{"formula": "GeCSn6", "sg": "Cmm2, no. 35", "xc": "HSE06", "remark": "doubtful", "average DOS within approximately ±0.2 eV of the Fermi level [states/eV per atom]": 0.187}
{"formula": "CH4N2O", "sg": "P-42_1m, no. 113", "case": "at 3 GPa", "xc": "r2SCAN+rVV10", "V/N [Å^3/atom]": 7.8, "measured": "CH4N2O (P-421m) at ambient pressure: volume 9.11 Å³/atom (293 K, diffraction)"}
{"formula": "rutile TiO2", "sg": "P4_2/mnm, no. 136", "xc": "PBEsol", "Hill-averaged shear modulus G_H [GPa]": 110.2, "VRH Young's modulus [GPa]": 284.5, "relative energy E_rel (reference: Pbcn structure) [meV atom⁻¹]": 6.87, "VRH Poisson's ratio": 0.291, "measured": "shear modulus 111.6 GPa (Hill average of measured elastic constants), Young's modulus 284.2 GPa (density 4250 kg/m3, read from graph), Poisson's ratio 0.28 (296 K, purity 99.6%, sample density 4.01 g/cm3)"}
{"formula": "V3B4", "sg": "Immm", "case": "at 6 GPa", "xc": "LDA", "average DOS within approximately ±0.2 eV of the Fermi level [states/eV per atom]": 0.407}
{"formula": "ordered Al0.75Ga0.25PS3Se", "sg": "P1, no. 1", "case": "+1% biaxial strain in the (001) plane", "xc": "PBEsol", "V/N [Å^3/atom]": 23.1}
{"formula": "AuAg3S2", "sg": "R32, no. 155", "xc": "MACE-MPA-0 (machine-learned potential)", "C44 [GPa]": 0.98, "VRH Poisson's ratio": 0.462}
{"formula": "PdZrSc2", "sg": "P4/mmm, no. 123", "case": "-0.5% biaxial strain in the (001) plane", "xc": "r2SCAN", "remark": "doubtful: the average over energy may be far from the value at the Fermi level itself, and can even change the other way", "average DOS within approximately ±0.2 eV of the Fermi level [states/eV per atom]": 1.066}
{"formula": "MgHg2ZnTe4", "sg": "R3m", "xc": "LDA", "remark": "doubtful: it includes the strain energy of another functional's geometry", "ΔH_f [eV atom⁻¹]": -0.26}